{"formula": "Cu1 Eu1 Sb1", "sg": "P6_3/mmc", "xc": "r2SCAN+rVV10", "shear modulus G [GPa]": 39, "Young's modulus [GPa]": 96}
{"formula": "NaMnW2O8", "sg": "P-1", "xc": "HSE06", "calculated smallest direct band-gap energy E_g,dir [eV]": 3.30}
{"formula": "SnGe2Si", "sg": "I-42d", "xc": "r2SCAN+rVV10", "total magnetic moment per atom [μB per atom]": 0.00}
{"formula": "Fe1 K4 S8 Sb3", "sg": "P-1", "xc": "HSE06", "calculated smallest direct band-gap energy E_g,dir [eV]": 2.16, "calculated band gap including spin-orbit coupling [eV]": 2.14}
{"formula": "Ru32Cu8C", "sg": "P-3m1", "case": "no spin", "xc": "r²SCAN", "volume per atom [Å3/atom]": 13.1}
{"formula": "Ba1 Hf1 N2", "sg": "P2_1/c", "xc": "HSE06", "calculated smallest direct band-gap energy E_g,dir [eV]": 2.67, "calculated band gap including spin-orbit coupling [eV]": 2.58, "experiment": "Ba1 Hf1 N2 (P4/nmm): smallest direct gap 2.18 eV (298 K, diffuse reflectance), band gap 2.17 eV (polycrystal, optical absorption edge)"}
{"formula": "Ir1 Na1 O3", "sg": "R-3", "xc": "r²SCAN", "volume per atom [Å3/atom]": 12.5}
{"formula": "wolframite-type GaTaO4", "case": "(110) face, on: cation", "xc": "r²SCAN", "NH3 adsorption energy (ΔE_ads) at a cationic metal or metalloid center [eV]": -2.47}
{"formula": "Hf1 Ni3", "sg": "P6_3/mmc", "xc": "r²SCAN", "shear modulus G [GPa]": 86, "Young's modulus [GPa]": 226}
{"formula": "Ba2 Pd1", "sg": "P-3m1", "xc": "r2SCAN+rVV10", "total magnetic moment per atom [μB per atom]": 0.00}
{"formula": "Ac3 In1 O1", "sg": "Pm-3m", "xc": "revTPSS", "formation energy from the elements [eV per atom]": -1.31}
{"formula": "Na4 Sb3 Te8 Y1", "sg": "P4_332", "xc": "r²SCAN", "bulk modulus B [GPa]": 33}
{"formula": "Cu1 Na2 S4 Sb1", "sg": "I-42m", "xc": "r2SCAN+rVV10", "calculated smallest direct band-gap energy E_g,dir [eV]": 0.96}
{"formula": "Al2 Be1 C36 Si34", "sg": "Cm", "xc": "DD-r2SCANH", "calculated E_g [eV]": 3.33}
{"formula": "N35 O5 Sc39 Sr1", "sg": "P4/m", "xc": "r²SCAN", "ρ_calc [g/cm^3]": 4.37, "E_hull (compound itself excluded from the hull) [meV/atom]": 25, "cohesive energy per atom [eV per atom]": 6.58, "density of states at the Fermi level [per eV per atom]": 0.11}
{"formula": "Cr1 Ga1 Mo2 O8", "sg": "Immm", "xc": "r2SCAN+U", "bulk modulus B [GPa]": 240}